Relaxed structures from a DFT study of interstitial N in ZrO2 (P42/nmc)

They can include metastable forms and reference structures, such as a clean host or a free molecule. Learned potentials proposed many of the starting structures, and made any amorphous part.

A periodic cell (NO40Zr20, charge +5), relaxed in r2SCAN with forces of up to 0.22 eV/Å left:
61
Lattice="3.6008 7.2017 -5.2272 3.6008 7.2017 5.2272 7.2017 -3.6008 -5.2272" pbc="T T T"
O 9.77 2.622 -7.953
O 8.133 4.574 -7.704
Zr 9.898 4.482 -6.551
Zr 6.321 4.49 -6.527
O 6.632 6.246 -5.675
O 6.231 2.728 -5.372
O 9.978 2.671 -5.375
O 9.824 6.386 -5.448
O 13.719 10.154 -5.29
O 8.028 1.032 -5.125
O 8.181 4.364 -5.126
O 11.802 8.217 -5.134
O 4.513 4.559 -4.986
O 5.152 7.982 -4.684
O 7.458 8.22 -4.683
Zr 8 -0.703 -4.129
Zr 8.206 6.102 -4.13
Zr 8.105 2.696 -3.952
Zr 4.607 2.655 -3.927
Zr 11.748 6.399 -3.921
N 6.305 8.101 -3.926
Zr 11.706 9.9 -3.898
Zr 4.304 6.198 -3.722
Zr 8.305 10.004 -3.721
O 6.423 6.948 -3.168
O 6.187 9.253 -3.171
O 2.763 2.667 -2.969
O 6.361 -0.907 -2.865
O 9.842 6.316 -2.864
O 6.422 2.603 -2.716
O 9.79 2.796 -2.718
O 10.04 9.977 -2.723
O 8.356 0.686 -2.561
O 7.854 4.714 -2.561
O 11.677 8.026 -2.477
O 4.591 4.58 -2.402
O 8.018 11.622 -2.403
O 4.594 0.902 -2.266
O 4.45 7.779 -2.182
O 8.158 8.432 -2.175
Zr 6.529 0.798 -1.501
Zr 2.702 0.9 -1.525
Zr 9.682 4.601 -1.506
Zr 2.684 4.508 -1.303
Zr 9.917 8.118 -1.322
Zr 6.203 4.276 -1.121
Zr 6.303 8.101 -1.101
Zr 6.405 11.927 -1.12
O 2.374 2.752 -0.448
O 6.293 6.21 -0.355
O 6.302 9.991 -0.359
O 9.983 6.212 -0.221
O 6.093 2.451 -0.062
O 8.007 4.386 0.094
O 4.489 4.439 0.24
O 8.067 8.042 0.344
O 4.531 8.16 0.341
Zr 8.061 6.201 1.307
Zr 4.406 6.343 1.295
O 6.245 6.334 2.261
O 4.414 8.113 2.956

A periodic cell (NO40Zr20, charge +4, atomic moments summing to 0.9 μB), relaxed in r2SCAN with forces of up to 0.25 eV/Å left:
61
Lattice="3.6008 7.2017 -5.2272 3.6008 7.2017 5.2272 7.2017 -3.6008 -5.2272" pbc="T T T"
O 9.889 2.715 -8.095
O 8.105 4.531 -7.666
Zr 9.952 4.437 -6.608
Zr 6.333 4.64 -6.521
O 9.913 6.284 -5.622
O 9.787 2.694 -5.544
O 13.457 9.77 -5.507
O 6.278 2.82 -5.427
O 6.1 6.455 -5.344
O 7.524 -2.694 -5.142
N 7.289 -1.459 -5.13
O 8.02 4.619 -5.095
O 8.141 8.155 -5.041
O 7.981 0.933 -4.899
O 4.484 4.428 -4.874
O 11.713 8.029 -4.882
Zr 8.034 2.832 -4.059
Zr 7.96 6.375 -3.953
Zr 11.759 9.926 -3.987
Zr 4.578 2.546 -3.87
Zr 11.856 6.233 -3.882
Zr 8.193 9.891 -3.882
Zr 4.502 6.134 -3.764
Zr 8.352 -0.605 -3.492
O 9.883 6.036 -3.373
O 9.864 2.681 -3.029
O 6.363 -0.857 -2.906
O 6.326 2.611 -2.796
O 9.944 9.908 -2.791
O 2.795 2.668 -2.701
O 6.277 6.289 -2.729
O 6.545 9.87 -2.591
O 7.982 4.468 -2.506
O 4.589 8.162 -2.458
O 4.537 0.851 -2.38
O 8.202 7.941 -2.387
O 4.492 4.549 -2.293
O 11.684 7.944 -2.304
O 8.139 11.808 -2.301
O 8.241 0.908 -2.181
Zr 9.752 4.101 -1.62
Zr 2.794 0.946 -1.35
Zr 6.359 0.977 -1.263
Zr 6.294 4.511 -1.273
Zr 6.332 7.997 -1.284
Zr 9.931 8.347 -1.311
Zr 2.637 4.426 -1.208
Zr 6.473 11.524 -1.098
O 10.158 6.153 -0.844
O 6.383 2.75 -0.168
O 6.336 6.247 -0.115
O 6.394 9.73 -0.055
O 2.537 2.619 -0.038
O 8.287 4.544 0.143
O 4.508 8.036 0.166
O 8.362 7.967 0.235
O 4.439 4.448 0.29
Zr 4.542 6.286 1.303
Zr 8.064 6.239 1.4
O 6.326 6.335 2.462
O 4.515 8.058 2.862

A periodic cell (NO40Zr20, charge +5), relaxed in HSE06 with forces of up to 0.29 eV/Å left:
61
Lattice="3.6008 7.2017 -5.2272 3.6008 7.2017 5.2272 7.2017 -3.6008 -5.2272" pbc="T T T"
O 9.77 2.617 -7.967
O 8.136 4.574 -7.694
Zr 6.326 4.492 -6.527
Zr 9.898 4.477 -6.549
O 6.63 6.24 -5.677
O 9.815 6.385 -5.459
O 6.229 2.729 -5.383
O 9.979 2.668 -5.386
O 13.721 10.143 -5.305
O 8.022 1.032 -5.113
O 8.186 4.364 -5.111
O 11.801 8.215 -5.122
O 4.504 4.554 -4.971
O 5.165 7.987 -4.675
O 7.445 8.214 -4.674
Zr 7.996 -0.693 -4.124
Zr 8.213 6.092 -4.125
Zr 4.604 2.655 -3.933
Zr 8.106 2.697 -3.95
Zr 11.747 6.397 -3.914
N 6.304 8.101 -3.926
Zr 11.705 9.902 -3.902
Zr 4.295 6.192 -3.728
Zr 8.313 10.009 -3.725
O 6.417 6.961 -3.177
O 6.191 9.241 -3.179
O 2.763 2.66 -2.979
O 6.357 -0.899 -2.88
O 9.848 6.306 -2.88
O 6.418 2.604 -2.729
O 9.794 2.797 -2.731
O 10.04 9.982 -2.738
O 8.345 0.684 -2.546
O 7.866 4.716 -2.545
O 11.675 8.026 -2.466
O 4.588 4.59 -2.393
O 8.021 11.612 -2.392
O 4.589 0.9 -2.256
O 4.443 7.778 -2.177
O 8.163 8.429 -2.173
Zr 6.515 0.804 -1.504
Zr 2.703 0.899 -1.525
Zr 9.696 4.596 -1.505
Zr 2.681 4.506 -1.302
Zr 9.913 8.121 -1.323
Zr 6.208 4.29 -1.12
Zr 6.304 8.102 -1.101
Zr 6.399 11.913 -1.12
O 2.376 2.758 -0.451
O 6.292 6.216 -0.366
O 6.304 9.986 -0.368
O 9.993 6.215 -0.231
O 6.089 2.461 -0.078
O 8.006 4.39 0.107
O 4.5 4.444 0.256
O 8.06 8.041 0.354
O 4.541 8.16 0.352
Zr 8.062 6.203 1.313
Zr 4.408 6.341 1.287
O 6.244 6.343 2.25
O 4.42 8.112 2.967

A periodic cell (NO40Zr20, charge +4, net moment 1 μB), relaxed in HSE06 with forces of up to 0.13 eV/Å left:
61
Lattice="3.6008 7.2017 -5.2272 3.6008 7.2017 5.2272 7.2017 -3.6008 -5.2272" pbc="T T T"
O 9.891 2.738 -8.113
O 8.104 4.533 -7.653
Zr 9.956 4.455 -6.608
Zr 6.336 4.65 -6.522
O 9.777 2.707 -5.566
O 9.915 6.279 -5.576
O 13.461 9.762 -5.523
O 6.281 2.822 -5.443
O 6.097 6.465 -5.341
N 7.283 -1.452 -5.165
O 7.509 -2.658 -5.149
O 7.99 4.628 -5.086
O 8.132 8.16 -5.035
O 7.986 0.946 -4.886
O 4.473 4.416 -4.853
O 11.732 8.03 -4.866
Zr 8.03 2.846 -4.066
Zr 7.947 6.384 -3.962
Zr 11.755 9.921 -3.99
Zr 4.583 2.532 -3.866
Zr 11.872 6.23 -3.897
Zr 8.189 9.894 -3.891
Zr 4.5 6.109 -3.746
Zr 8.341 -0.606 -3.494
O 9.886 6.072 -3.442
O 9.862 2.686 -3.048
O 6.358 -0.861 -2.915
O 6.333 2.599 -2.811
O 9.94 9.895 -2.806
O 2.798 2.664 -2.709
O 6.276 6.281 -2.728
O 6.544 9.876 -2.604
O 7.989 4.47 -2.494
O 4.541 0.854 -2.368
O 8.191 7.933 -2.377
O 4.592 8.16 -2.445
O 4.493 4.556 -2.272
O 11.69 7.945 -2.285
O 8.142 11.816 -2.279
O 8.239 0.874 -2.161
Zr 9.749 4.071 -1.619
Zr 2.794 0.954 -1.361
Zr 6.354 0.958 -1.255
Zr 6.301 4.508 -1.265
Zr 6.33 7.99 -1.281
Zr 9.929 8.354 -1.319
Zr 2.634 4.427 -1.197
Zr 6.477 11.51 -1.095
O 10.155 6.143 -0.857
O 6.383 2.738 -0.184
O 2.542 2.625 -0.052
O 6.338 6.242 -0.122
O 6.4 9.72 -0.059
O 8.279 4.536 0.161
O 4.524 8.028 0.174
O 8.375 7.963 0.247
O 4.441 4.456 0.308
Zr 4.553 6.297 1.308
Zr 8.069 6.236 1.411
O 6.333 6.339 2.464
O 4.51 8.058 2.86

A periodic cell (NO40Zr20, charge +5), relaxed in DD-RSH-CAM with forces of up to 0.23 eV/Å left:
61
Lattice="3.6008 7.2017 -5.2272 3.6008 7.2017 5.2272 7.2017 -3.6008 -5.2272" pbc="T T T"
O 9.766 2.621 -7.979
O 8.134 4.577 -7.684
Zr 6.328 4.485 -6.532
Zr 9.892 4.474 -6.545
O 6.619 6.228 -5.678
O 9.803 6.387 -5.473
O 6.227 2.728 -5.393
O 9.982 2.67 -5.396
O 13.716 10.145 -5.312
O 8.026 1.037 -5.101
O 8.183 4.361 -5.1
O 11.804 8.211 -5.107
O 4.49 4.546 -4.954
O 5.177 7.989 -4.668
O 7.431 8.212 -4.668
Zr 7.998 -0.693 -4.125
Zr 8.21 6.091 -4.125
Zr 4.599 2.651 -3.937
Zr 8.106 2.698 -3.948
Zr 11.753 6.393 -3.913
N 6.304 8.101 -3.926
Zr 11.705 9.902 -3.903
Zr 4.294 6.194 -3.726
Zr 8.315 10.006 -3.725
O 6.415 6.974 -3.183
O 6.193 9.228 -3.185
O 2.762 2.656 -2.98
O 6.348 -0.884 -2.898
O 9.857 6.293 -2.897
O 6.414 2.601 -2.744
O 9.798 2.799 -2.746
O 10.044 9.979 -2.749
O 8.347 0.69 -2.541
O 7.862 4.711 -2.539
O 11.676 8.023 -2.457
O 4.592 4.6 -2.378
O 8.018 11.601 -2.378
O 4.59 0.902 -2.244
O 4.431 7.789 -2.176
O 8.175 8.418 -2.172
Zr 6.516 0.806 -1.51
Zr 2.703 0.899 -1.515
Zr 9.694 4.595 -1.514
Zr 2.679 4.513 -1.308
Zr 9.919 8.124 -1.319
Zr 6.21 4.29 -1.11
Zr 6.303 8.102 -1.109
Zr 6.398 11.911 -1.111
O 2.388 2.771 -0.451
O 6.295 6.215 -0.378
O 6.302 9.987 -0.381
O 10.005 6.213 -0.246
O 6.094 2.458 -0.083
O 8.005 4.392 0.122
O 4.513 4.453 0.273
O 8.056 8.042 0.355
O 4.544 8.16 0.353
Zr 8.056 6.206 1.314
Zr 4.413 6.347 1.285
O 6.246 6.347 2.25
O 4.418 8.11 2.981

A periodic cell (NO40Zr20, charge +4, net moment 1 μB), relaxed in DD-RSH-CAM with forces of up to 0.19 eV/Å left:
61
Lattice="3.6008 7.2017 -5.2272 3.6008 7.2017 5.2272 7.2017 -3.6008 -5.2272" pbc="T T T"
O 9.895 2.752 -8.134
O 8.102 4.541 -7.636
Zr 9.952 4.466 -6.612
Zr 6.342 4.656 -6.519
O 9.767 2.717 -5.584
O 9.913 6.279 -5.579
O 6.281 2.822 -5.458
O 13.46 9.761 -5.534
O 6.097 6.466 -5.349
N 7.285 -1.45 -5.176
O 7.506 -2.642 -5.144
O 7.972 4.637 -5.062
O 8.13 8.163 -5.026
O 7.998 0.948 -4.879
O 11.747 8.029 -4.852
O 4.46 4.41 -4.838
Zr 8.025 2.848 -4.074
Zr 7.94 6.395 -3.963
Zr 11.755 9.914 -3.984
Zr 4.587 2.523 -3.87
Zr 11.877 6.228 -3.905
Zr 8.192 9.896 -3.889
Zr 4.504 6.094 -3.739
Zr 8.334 -0.6 -3.501
O 9.887 6.091 -3.435
O 9.857 2.693 -3.06
O 6.358 -0.872 -2.935
O 6.334 2.599 -2.827
O 9.941 9.885 -2.821
O 2.8 2.656 -2.725
O 6.278 6.283 -2.736
O 6.54 9.881 -2.625
O 7.999 4.463 -2.478
O 4.542 0.853 -2.36
O 8.193 7.932 -2.363
O 4.59 8.168 -2.434
O 4.489 4.568 -2.253
O 11.694 7.947 -2.27
O 8.144 11.816 -2.258
O 8.237 0.854 -2.147
Zr 9.757 4.061 -1.615
Zr 2.795 0.958 -1.362
Zr 6.355 0.944 -1.259
Zr 6.303 4.511 -1.268
Zr 6.326 7.986 -1.289
Zr 9.931 8.358 -1.319
Zr 2.634 4.433 -1.194
Zr 6.477 11.502 -1.099
O 10.158 6.141 -0.854
O 6.385 2.731 -0.201
O 2.544 2.631 -0.067
O 6.339 6.243 -0.13
O 6.399 9.712 -0.076
O 8.266 4.526 0.169
O 4.527 8.025 0.182
O 4.444 4.459 0.328
O 8.378 7.958 0.259
Zr 4.552 6.299 1.319
Zr 8.07 6.226 1.416
O 6.332 6.341 2.454
O 4.51 8.059 2.865
